Compound, Space group, System, observed, Method, Remark, Result
Bi2TiAlO6, P4/mmm, -, -, PBE+U, -, mean atomic volume 11.9 Å3/atom
Al4AsSb3, P3m1, -, -, rSCAN, -, conduction-band effective mass 0.13 mₑ
CuInHfTiO6, R3, -, -, SevenNet-l3i5 (machine-learned potential), -, formation energy from the elements -2.31 eV per atom
SiC11, P-6m2, -, -, GFN1-xTB (tight binding), -, mean atomic volume 9.9 Å3/atom
cubic perovskite BaZrO3, -, -, "band gap = 5.0 eV (perovskite, powder, optical spectroscopy)", HSE06@PBE, -, computed band gap 5.06 eV
Sc2GeSiO7, Cm, keeping the In2GeSiO7 lattice, -, LDA, -, conduction-band effective mass 2.19 mₑ
V4S7Se, R3m, -, -, PBE, doubtful, net magnetization 0.25 μB per atom
La2ScAlO6, C2/m, +3% (100) biaxial strain, -, r2SCAN, -, first-shell La bond distance (max.) 2.553 Å; lattice strain perpendicular to the (100) planes -2.090 %
TaWMo3P5, P3m1, -0.8% (10-10) biaxial strain, -, PET-MAD-S 1.6 (machine-learned potential), -, ΔE vs. the undeformed cell 2.450 meV per atom; average in-plane stress (σxx + σyy)/2 (tensile > 0) -3.406 GPa
cubic perovskite SrRuO3, -, -, SrRuO3 (Pnma): saturation moment per atom = 0.32 μB, PBE, -, net magnetization 0.30 μB per atom
Li2TaPO6, R-3, -, -, PBE, -, mean atomic volume 9.1 Å3/atom
Mn3Ag2Cu5, P4/mmm, +1.6% (001) biaxial strain, -, MACE-MPA-0 (machine-learned potential), -, mean atomic volume 14.0 Å3/atom